When germanium dioxide in P42/nmc is calculated with HSE06, the theoretical VBM–CBM gap is 3.91 eV. Experiment gives GeO2 (rutile, P42/mnm) a band gap of 4.68 eV (10 K, optical absorption).